Computed values

Pb3O4 (P42/mbc)
functional: DFT-PBEsol
mean electron effective mass: 0.36 m_e

CdHgI4 (P-4m2), S substituting for I (next to 2 Cd), 1 in 16
functional: PBE+D3(BJ)
lattice constant a: 4.381 Å
lattice constant c: 12.19 Å
mean distance from the doped site to its 2 nearest neighbours: 2.466 Å
change in volume per atom: -3.522 %

Hg3SeTe2 (I-4m2), (100) surface plane, film 6.8 angstroms in thickness
functional: DFT-PBE
electron affinity: 4.29 eV

Sr2VO4, slab cut parallel to the (001) plane, about 13 Å thick, with lead in place of the outermost strontium
functional: DFT-HSE06
largest spin moment on one atom: 0.797 μB

BeGeAs2 (P3m1), (11-20) surface plane, film 9.5 angstroms in thickness
functional: rSCAN
ionization energy: 5.36 eV

AgSe (C2/c), (010) surface plane, film 4.1 angstroms in thickness
functional: DFT (LDA)
mean distance to the nearest neighbour: 2.554 Å
distance between the film's outermost nuclei: 2.005 Å
shortest distance between two atoms: 2.554 Å

D03 Fe3Co (Fm-3m), (110) surface, 4.0 Å film
functional: DFT-PBE
net magnetic moment: 2.51 μB/atom

GST124 (R3m), substitutional Bi impurity at the Sb site (site 2 of 2), substitution level 1/8
functional: HSE06@PBE
calculated widest gap near the Fermi level: 0.431 eV
calculated gap between filled and empty levels: 0.431 eV

W3MoS6Se2 (Cm), sheet, 2 layers
functional: HSE06@PBE
remark: doubtful
electron affinity: 3.29 eV

Cu2MnSnS4 (Fmm2)
functional: DFT-PBE
net magnetic moment: 0.61 μB/atom
measured: Cu2MnSnS4 (I-42m): saturation moment per atom = 0.5875 μB (in a saturating field, 1.4 K, vibrating-sample magnetometry)

In5P4As (Cm), neutral missing In atom (site 3 of 5), supercell size: 30 atoms
functional: DFT-PBE
mean outward shift of the defect site's first shell of neighbours: -0.144 Å
largest shift of a host atom: 0.218 Å

Ga2AlP3 (P3m1), (11-20) surface plane, film 7.7 angstroms in thickness
functional: DFT (LDA)
calculated band gap: 1.13 eV

Mo2S3Te (P3m1), neutral missing S atom (site 1 of 3), 24-site supercell, all Δμ = 0 relative to the elemental phases
functional: PET-OMat-S (machine-learned potential)
remark: doubtful: it includes the strain energy of another functional's geometry
formation energy: 3.19 eV

TiWO5 (Pmn2_1), (100) surface plane, film 5.7 angstroms in thickness
functional: revPBE
remark: doubtful: it includes the strain energy of another functional's geometry
surface energy: 0.50 J/m2

RuGe (Pm-3m)
functional: DFT-r2SCAN
lattice constant a: 3.012 Å

cubic cadmium selenide (F-43m), (110) surface plane, film 6.4 angstroms in thickness
functional: DFT-HSE06
calculated band gap: 2.42 eV
measured: bulk CdSe (zincblende, F-43m): band gap = 1.7 eV (300 K)

BaSrScTaO6 (F-43m)
functional: DFT-r2SCAN
remark: doubtful
hole mass (harmonic mean over directions): 1.301 m_e

FeTeS (Pmn2_1)
functional: DFT-PBEsol
mean distance from S to its 3 nearest neighbours: 2.295 Å

AgAlSeS (I2_12_12_1)
functional: HSE03
remark: doubtful: it includes the strain energy of another functional's geometry
energy of mixing from AgAlSe2 and AgAlS2 in the I-42d structure: 5.975 meV/atom

Mg4Se3Te (Cm), (010) surface plane, film 6.5 angstroms in thickness
functional: DFT-PBEsol
surface energy: 0.44 J/m2

Zn5S4Se (I-4), substitutional Ga impurity at the Zn site (next to 4 S), substitution level 1/15
functional: DFT-r2SCAN
net spin moment of the cell: 0.926 μB
largest spin moment on one atom: 0.272 μB

MoSeTe (P6_3mc), two-dimensional (2D) nanosheet, 1 monolayer
functional: r2SCAN+rVV10
mean electron effective mass: 0.57 m_e

In4N2PAs (I-42m), neutral As antisite on the P site, supercell size: 32 atoms
functional: DFT-r2SCAN
mean outward shift of the defect site's first shell of neighbours: 0.058 Å
largest shift of a host atom: 0.059 Å

YHfNi4 (F-43m)
functional: vdW-DF-C09
bulk modulus: 175 GPa

In5AlN6 (P3m1), As substituting for N (site 1 of 6), 1 in 18
functional: DFT-PBE
substitution energy: 1.11 eV

lead bromide, two-dimensional (2D) nanosheet
functional: DFT-PBE
electron affinity: 4.58 eV

MoTa2VO8 (Cm)
functional: DFT-r2SCAN
volume: 13.1 Å³/atom

TaWC2 (P4/mmm)
functional: DFT-PBEsol
volume: 10.6 Å³/atom

Sc3Al, slab cut parallel to the (111) plane, about 10 Å thick, with zirconium in place of the outermost scandium
functional: DFT (LDA)
work function: 4.24 eV

Cu3Sn (P6_3/mmc), (0001) surface plane, film 6.5 angstroms in thickness
functional: DFT-PBE
density of states within about 0.2 eV of the Fermi level: 0.415 states/eV per atom

Ga2CO (P3m1), (11-20) surface, 8.3 Å film
functional: DFT-PBEsol
mean distance to the nearest neighbour: 1.924 Å
distance between the film's outermost nuclei: 6.950 Å
shortest distance between two atoms: 1.886 Å

ScAgGe (P31m)
functional: DFT-PBEsol
density of states within about 0.4 eV of the Fermi level: 0.249 states/eV per atom